{"formula": "Sr2TiNbO6", "sg": "P4/mmm", "case": "+2.25% shear strain between [110] and [001]", "xc": "AM05", "density of electronic states g(E) within roughly 0.2 eV on either side of the Fermi level [states/eV per atom]": 0.207, "energy relative to the unstrained structure [meV/atom]": 1.785, "tangential stress [GPa]": 2.049}
{"formula": "rhombohedral NbMoS2Se2", "sg": "R3m", "xc": "GFN1-xTB (tight binding)", "density of electronic states g(E) within roughly 0.2 eV on either side of the Fermi level [states/eV per atom]": 0.782, "G_VRH [GPa]": 19.23, "VRH-averaged elastic modulus E [GPa]": 51.40, "C11 [GPa]": 119.8, "C12 [GPa]": 34.79, "C13 [GPa]": 17.13}
{"formula": "trigonal TaWS2Se2", "sg": "P3m1", "xc": "PBE+D3(BJ)", "density of electronic states g(E) within roughly 0.2 eV on either side of the Fermi level [states/eV per atom]": 0.428}
{"formula": "Ta3Sn", "sg": "P63/mmc", "case": "on the lattice of V3Sn", "xc": "PBEsol", "density of electronic states g(E) within roughly 0.2 eV on either side of the Fermi level [states/eV per atom]": 0.875}
{"formula": "orthorhombic Nb-Mo-Pt-Al compound Nb3Mo3PtAl", "sg": "Pmm2", "case": "(100) plane strained biaxially by -0.75%", "xc": "PBE", "density of electronic states g(E) within roughly 0.2 eV on either side of the Fermi level [states/eV per atom]": 1.111}
{"formula": "NiAl2", "sg": "C2/m", "case": "-1.5% biaxial strain in the (001) plane", "xc": "PBE", "density of electronic states g(E) within roughly 0.2 eV on either side of the Fermi level [states/eV per atom]": 0.335}
{"formula": "fcc Ir", "sg": "Fm-3m", "xc": "r2SCAN", "density of electronic states g(E) within roughly 0.2 eV on either side of the Fermi level [states/eV per atom]": 0.878, "mean Fermi speed [10⁵ m/s]": 8.172, "G_VRH [GPa]": 239.8, "VRH-averaged elastic modulus E [GPa]": 594.0, "C11 [GPa]": 635.6, "C12 [GPa]": 249.9, "experiment": "shear modulus = 209.86 GPa, Young's modulus = 528 GPa, C11 = 580 GPa (single crystal, 300 K), C12 = 242 GPa (single crystal, 300 K)"}
{"formula": "hexagonal Lu2Sc2Si3 (lutetium scandium silicide)", "sg": "P-6m2", "xc": "PBE", "density of electronic states g(E) within roughly 0.2 eV on either side of the Fermi level [states/eV per atom]": 0.753}
{"formula": "hexagonal MgCuO2 (magnesium copper oxide)", "sg": "P-6m2", "xc": "r2SCAN", "density of electronic states g(E) within roughly 0.2 eV on either side of the Fermi level [states/eV per atom]": 0.436, "mean Fermi speed [10⁵ m/s]": 2.905}
{"formula": "Nb3W4Mo", "sg": "Cmm2", "case": "+2% biaxial strain in the (001) plane", "xc": "PBEsol", "density of electronic states g(E) within roughly 0.2 eV on either side of the Fermi level [states/eV per atom]": 0.643}
{"formula": "monoclinic HfPtS2Se2", "sg": "C2/m", "case": "cell parameters taken from TiPtS2Se2", "xc": "PBE+D3(BJ)", "remark": "doubtful", "density of electronic states g(E) within roughly 0.2 eV on either side of the Fermi level [states/eV per atom]": 0.116}
{"formula": "Ag2NiSn", "sg": "P4/nmm", "xc": "optB86b-vdW", "density of electronic states g(E) within roughly 0.2 eV on either side of the Fermi level [states/eV per atom]": 0.439}